Computed values

monoclinic sodium metaantimonite (NaSbO₂) [C2/c] | r2SCAN | static dielectric constant ε_0: 18
orthorhombic Ba₂SrAu [Amm2] | HSE06 | formation energy: -0.3 eV per atom
shcherbinaite (vanadia), under uniaxial strain of +1.5% in the [010] direction | MACE-MPA-0 (machine-learned potential) (remark: doubtful: it relaxed to a cell whose proportions differ from the given one's by over 8%; without LO-TO splitting) | maximum zone-center phonon frequency (no LO-TO splitting): 1016 cm-1 [measured: unstrained V2O5 (Pmmn): highest zone-centre phonon 992 cm⁻¹ (Raman spectroscopy)]
magnesium metagermanate ilmenite, under uniaxial strain of -3% in the [0001] direction | r2SCAN (remark: without LO-TO splitting) | maximum zone-center phonon frequency (no LO-TO splitting): 732 cm-1 [measured: unstrained MgGeO3 (R-3): highest zone-centre phonon 722 cm⁻¹ (powder, Raman and infrared spectroscopy)]
tetragonal TiNb₅W₂Al₄ [I4mm], sheared by +3.6% between the [110] and [001] axes | r2SCAN (remark: without LO-TO splitting) | maximum zone-center phonon frequency (no LO-TO splitting): 339 cm-1
NaInO2 [R-3m] | PBEsol | static dielectric constant ε_0: 11
AgAuN4Te2 [P-1], -0.75% uniaxial strain along [010] | r²SCAN+D3(BJ)-ATM+SOC | mean atomic volume: 27 Å^3/atom
CaAgSb [P63mc] | r2SCAN | directionally averaged hole effective mass (harmonic mean): 0.198 m₀ | G_VRH: 31.19 GPa | modulus of elasticity (Hill average): 78.62 GPa | stiffness matrix element C11: 111.1 GPa | stiffness matrix element C12: 53.43 GPa [measured: CaAgSb (Pnma): hole mass 0.5 m_e (polycrystal, 323 K, Seebeck and Hall data)]
TaVRu2 [P4/mmm] | HSE12s | stiffness matrix element C44: 89.42 GPa
GaN [R3m], at 5 GPa | r2SCAN | mean atomic volume: 11 Å^3/atom [measured: GaN (P63mc) at ambient pressure: volume 11.52 Å³/atom (diffraction)]
AgCuAl2Te4 [I-4], +1% biaxial strain in the (100) plane | GW (G0W0 from HSE06) | calculated smallest valence-to-conduction band gap at the same k-point: 2.256 eV
HgMg3SeTe3 [Amm2] | PBEsol | K_0: 39 GPa
rhombohedral KRuSe₂ [R3m] | SCAN | electronic density of states near the Fermi level (within about 0.2 eV): 0.978 states/eV per atom | average Fermi velocity: 1.882 10⁵ m/s
In4Se3S [R3m] | r²SCAN+D3(BJ) (remark: without LO-TO splitting) | maximum zone-center phonon frequency (no LO-TO splitting): 267 cm-1
tetragonal MgScNi [I4mm] | optPBE-vdW | lowest optical-branch frequency at the BZ center (negative for an imaginary mode): 175.4 cm-1
cubic ScIr₂Ga [Fm-3m], ε_biax = +1% in the (110) plane | SCAN+rVV10 | calculated energy gap: 0.0 eV